DFT results

rhombohedral BiI3, 2D sheet, layer count 2
functional: PBE+D3(BJ)
EA: 3.93 eV

(010)-oriented GaAl2Sb3 surface (Imm2, #44), film thickness 13.1 Å
functional: PBEsol
EA: 4.20 eV

(11-20)-oriented ordered Cd0.5Zn0.5S surface (P3m1, #156), film thickness 7.9 Å
functional: HSE06+D3(BJ)
EA: 3.48 eV

(001)-oriented monoclinic ZnWO4 surface, film thickness 10.0 Å
functional: LDA
EA: 4.97 eV

(001)-oriented Ga2Ge2O7 surface (C2/c, #15), film thickness 4.6 Å
functional: SCAN
EA: 4.11 eV

(110)-oriented GaP surface, film thickness 11.6 Å
functional: rSCAN
EA: 4.29 eV
experiment: electron affinity = 3.45 eV (single crystal, (110) face, cleaved surface, approximate preliminary value, photoemission)

(11-20)-oriented wurtzite InSb surface, film thickness 11.4 Å
functional: WC
EA: 3.82 eV
experiment: InSb (zincblende, F-43m): electron affinity = 4.59 eV (298 K)

Sn3S2Te2Se2, sheet
functional: PBE+D3
remark: doubtful
EA: 5.19 eV

Cs2BrI (P4/mmm), (110) surface, 15.5 Å film
functional: r2SCAN+D3(BJ)
EA: 0.96 eV

(001)-oriented alpha-cristobalite SiO2 surface (P41212, #92), film thickness 7.1 Å
functional: LDA
EA: 4.91 eV
experiment: SiO2 (phase not stated): electron affinity = 0.9 eV

(010)-oriented ordered AlP0.25As0.75 surface (Cm, #8), film thickness 9.9 Å
functional: r2SCAN
EA: 3.75 eV

2H beta-GaSe, 2D sheet, layer count 3
functional: HSE06@PBE
EA: 3.70 eV
experiment: GaSe (phase not stated): electron affinity = 3.35 eV

MgHfTiO5 (C2/m), (001) surface, 10.1 Å film
functional: HSEsol
EA: 3.47 eV

CaMgC4 (Cm), (010) surface, 3.7 Å film
functional: HSE06@PBE
EA: 2.93 eV

(111)-oriented cubic Ag2O surface (Pn-3m, #224), film thickness 5.4 Å
functional: HSE06
EA: 4.37 eV

(110)-oriented ordered Sn0.5Si0.5O2 surface (I41/amd, #141), film thickness 7.0 Å
functional: revPBE+D3(BJ)
EA: 6.25 eV

(110)-oriented ZnSe surface, film thickness 8.1 Å
functional: PBEsol
EA: 3.80 eV
experiment: electron affinity = 4.12 eV ((110) face, photoemission ionisation energy minus band gap)

(100)-oriented ordered Ge0.8Si0.2 surface (C2/m, #12), H-capped slab of thickness 17.4 Å
functional: optB88-vdW
EA: 3.62 eV

HfO2 (P42/nmc), (100) surface, 5.3 Å film
functional: PBEsol
EA: 2.06 eV
experiment: HfO2 (phase not stated): electron affinity = 2.5 eV

(0001)-oriented Sr3AlN3 surface (P63/m, #176), film thickness 13.3 Å
functional: PBEsol
EA: 2.87 eV

(10-10)-oriented InGaAlAs3 surface (P63mc, #186), film thickness 10.6 Å
functional: LDA
EA: 4.16 eV

ordered GaSe0.5S0.5 (P3m1, #156), 2D sheet, layer count 4
functional: PBE+D3
remark: doubtful
EA: 4.24 eV

(100)-oriented CsAuBr3 perovskite surface (I4/mmm, #139), film thickness 15.9 Å
functional: PBE
EA: 5.11 eV

WMoTe4 (Pmmn), sheet, 4 layers
functional: optB88-vdW
EA: 4.11 eV